## La₂NiSn₆ [Amm2, no. 38]
r2SCAN results
modulus of rigidity (G): 42 GPa
E-modulus: 104 GPa

## Mg₃Ni [P4₂/mnm, no. 136], (100) surface, no spin
r2SCAN results
surface energy per unit area: 1.07 J/m^2

## LiTaO₂ [R3m, no. 160]
r2SCAN results
ion-clamped dielectric constant (r²SCAN): 7.31

## Ca₃SiBr₂ [Immm, no. 71], (001) surface
r2SCAN results
valence band maximum below the vacuum level: 2.41 eV

## Mn3Co8Si5 [Pm-3m]
r2SCAN results
ρ: 7.46 g/cm³
ΔE vs. competing phases: 5 meV per atom
crystal binding energy relative to isolated atoms: 4.91 eV atom⁻¹
DOS at E_F: 0.19 per eV per atom

## BaSbO₂Cl [Cmcm, no. 63]
HSE06 results
calculated lowest direct bandgap: 3.99 eV

## (HI)(I₂) [P1̄, no. 2], (111̄) surface
r2SCAN+rVV10 results
surface energy per unit area: 0.15 J/m^2

## Sc3MgRu2 [P4/mmm]
r2SCAN results
magnetization M: 0.00 Bohr magnetons per atom

## LiCaPO₄ [Cmcm, no. 63]
r2SCAN results
mean atomic volume: 11.7 Å^3/atom
experiment: LiCaPO4 (P31c): volume 11.63 Å³/atom (diffraction)

## MnCo₂Sn₃ [Cmmm, no. 65]
r2SCAN+DMFT at 600 K with a fixed double counting results
share of the density of states projected onto magnetic ions at the poorer gap edge in dynamical mean-field theory (0 if there is no gap or a wide band sets it): 0.00 %

## Sc₂O₃ [R3̄c, no. 167]
r2SCAN results
magnetization M: 0.00 Bohr magnetons per atom

## Y4In2O9 [P21/c]
r2SCAN results
ρ: 5.48 g/cm³
ΔE vs. competing phases: 126 meV per atom
crystal binding energy relative to isolated atoms: 6.19 eV atom⁻¹

## CaCu5-type YNi₅, (202̄1) surface
r2SCAN results
E_vac − E_F: 3.95 eV

## YTi₂N [Cmmm, no. 65]
r2SCAN results
mean atomic volume: 16.6 Å^3/atom

## Pt4Si [Pbcm], (010) surface
r2SCAN results
E_vac − E_F: 5.35 eV

## TlAl(CO₃)₂ [R3̄, no. 148]
HSE06 results
calculated lowest direct bandgap: 5.54 eV

## CuInTeS [I212121]
the RPA on a reaction (on r2SCAN's orbitals, with some energies from r2SCAN+rVV10) results
remark: with the correction of another form of a product
−ΔE_RPA for O₂ uptake: 5.02 eV per molecule

## Mn2Rh [I4/mmm], (001) surface
r2SCAN results
E_vac − E_F: 3.68 eV

## PtSe [P4₂/mmc, no. 131]
r2SCAN results
bulk modulus K: 118 GPa

## HfTi₂N [Cmmm, no. 65]
r2SCAN results
mean atomic volume: 14.8 Å^3/atom

## Fe₅Ni₂ [R3̄m, no. 166], double counting: fixed, kelvin: 600
r2SCAN+DMFT at 600 K with a fixed double counting, paramagnetic results
PM-state E_gap (DMFT): 0.0 eV
maximum single-axis long-lived local moment of the paramagnetic phase from DMFT: 2.26 Bohr magnetons
largest DMFT instantaneous local moment m_inst along the spin quantisation axis: 2.59 Bohr magnetons

## BaP₃ [C2/m, no. 12]
r2SCAN+rVV10 results
modulus of rigidity (G): 27 GPa
E-modulus: 68 GPa

## calcite-type ScBO₃ [R3̄c, no. 167]
r2SCAN results
mean atomic volume: 10.0 Å^3/atom
experiment: volume 9.93 Å³/atom (diffraction)

## ScI₂Br [C2/m, no. 12]
diffusion Monte Carlo on cohesion (with LDA's fixed nodes, against r2SCAN+rVV10) results
DMC correction to the cohesive energy: -0.20 eV atom⁻¹